The (100) surface of cementite (iron carbide) (#62) (5.0 Å thick) was studied in GGA-PBE, where its surface energy equals 2.83 J/m2. Within SevenNet-l3i5 (machine-learned potential), the (0001) surface of trigonal nickel disilicide (#164) (21.2 Å thick) is found to have a surface energy of 1.15 J/m2. Cd substituting for Al (site 2 of 3) in Ga5Al3Se8 (P3m1) (1 in 12) was studied in PBE+D3(BJ), where its substitution energy equals 1.17 eV. Within HSE06@PBE, the (001) surface of ZnS2 (Pa-3) (9.0 Å film) is found to have an ionization potential of 5.80 eV. Within GGA-PBE, Rb substituting for K in K2Na3Br5 (I4/mmm) (1 in 10) (remark: doubtful: it includes the strain energy of another functional's geometry) is found to have a substitution energy of 0.07 eV. Within GGA-PBEsol, monoclinic Ti4NbN5 (#12) is found to have a lattice constant a of 9.968 Å, a lattice constant b of 2.996 Å and a lattice constant c of 7.352 Å. α-Ti (P63/mmc) was studied in GGA-PBE, where its resistivity times mean free path, ρλ (along c) equals 10.19 10⁻¹⁶ Ω m². Within LDA, beta-MoSi2 (P6222) is found to have a volume of 13.1 Å³/atom. As measured, MoSi2 (I4/mmm) has a volume of 13.42 Å³/atom (diffraction). trigonal NiAgIn3 (#156) was studied in PET-OMat-S (machine-learned potential), where its volume equals 20.6 Å³/atom. The (10-10) surface of trigonal Zr2NbC2N (#164) (8.4 Å thick) was studied in AM05, where its density of states within about 0.2 eV of the Fermi level equals 0.418 states/eV per atom. The (11-20) surface of TiP-type HfAs (P63/mmc) (9.4 Å film) was studied in r²SCAN, where its density of states within about 0.2 eV of the Fermi level equals 0.501 states/eV per atom. Within GGA-PBEsol, the (110) surface of tetragonal TiPdZn2 (#123) (6.4 Å thick) is found to have a surface energy of 1.61 J/m2. A Cd-on-In substitution (site 4 of 4) in trigonal In2AlSb3 (#156) (1 in every 12 substituted) was studied in revTPSS (remark: doubtful: it includes the strain energy of another functional's geometry), where its substitution energy equals 0.42 eV. Within MACE-MPA-0 (machine-learned potential), orthorhombic In2B2As3P (#42) (remark: doubtful: it relaxed to a cell whose proportions differ from the given one's by over 8%) is found to have a volume of 20.1 Å³/atom. monoclinic VPtNi (#15) was studied in AM05 (remark: doubtful: it includes the strain energy of another functional's geometry), where its formation energy equals -0.44 eV/atom. Within GGA-PBEsol, hexagonal Mg4AsBr4Cl (#174) is found to have a mean electronic relative permittivity of 3.956 and a long-wavelength refractive index (mean over directions) of 1.989. Within MACE-MPA-0 (machine-learned potential), the (100) surface of tetragonal ordered Sn0.5Si0.5O2 (#113) (9.1 Å thick) is found to have a surface energy of 0.84 J/m2. Within GGA-PBE, the (001) surface of monoclinic Co3Cu2 (#12) (7.9 Å thick) is found to have a density of states within about 0.2 eV of the Fermi level of 1.010 states/eV per atom, a spin polarisation near the Fermi level of -65.53 % and a largest spin moment on one atom of 1.708 μB. Within PBE+D3(BJ), Sn substituting for Sb (site 2 of 3) in InSb3Se3Te3 (R3m) (8.33% Sn) is found to have a calculated gap between filled and empty levels of 0.000 eV. A 2D sheet of HgGeBrCl5 was studied in LDA, where its calculated band gap equals 2.07 eV. monoclinic TiTaGeSi3 (#5) was studied in AM05 (remark: doubtful: it includes the strain energy of another functional's geometry), where its formation energy equals -0.59 eV/atom. The (10-10) surface of trigonal ordered In0.5Al0.5As (#164) (13.3 Å thick) was studied in LDA, where its density of states within about 0.2 eV of the Fermi level equals 0.433 states/eV per atom. Ge substituting for Bi (site 2 of 3) in Bi7Sb (R3m) (3.57% Ge) was studied in GGA-PBE, where its calculated gap between filled and empty levels equals 0.000 eV. trigonal In3AlGa2P3As3 (#157) was studied in PET-OMat-S (machine-learned potential), where its volume equals 25.1 Å³/atom. rhombohedral ordered In0.4Al0.6As (#160) was studied in GGA-PBEsol, where its formation energy equals -0.32 eV/atom. Within GGA-PBEsol, monoclinic Zr2Mo3WN6 (#8) is found to have a density of states within about 0.4 eV of the Fermi level of 0.301 states/eV per atom and an energy of mixing from ZrMo2N3 and ZrW2N3 in the Cmc21 structure of -1.898 meV/atom. A neutral Al vacancy defect (next to 2 As and 2 Sb) in triclinic Al5PSbAs3 (#1) (30 atoms per supercell) was studied in HSE (remark: doubtful), where its net spin moment of the cell equals 1 μB. rhombohedral BiGaCS (#160) was studied in PBE+D3(BJ), where its lattice constant a equals 3.593 Å, its lattice constant c equals 23.74 Å, its density equals 6.059 g/cm³, its mean distance to the nearest neighbour equals 2.136 Å and its mean spacing of the layers equals 7.915 Å. Ga2NAs (Pmn21) was studied in r²SCAN, where its lattice constant a equals 3.591 Å, its lattice constant b equals 7.314 Å, its lattice constant c equals 4.969 Å, its density equals 5.811 g/cm³, its mean distance to the nearest neighbour equals 2.072 Å and its shortest distance between two atoms equals 1.966 Å. Within LDA, a 2D sheet of trigonal MoSeTe (#164) (N = 2 layers) is found to have an ionization potential of 5.68 eV. A sheet of In3Ga3Se4Te2 (Cm) (1 layer) was studied in revTPSS, where its hole mass (harmonic mean over directions) equals 0.271 m_e. Within MACE-MPA-0 (machine-learned potential), orthorhombic Ga2AlSb3 (#44) is found to have a volume of 29.8 Å³/atom.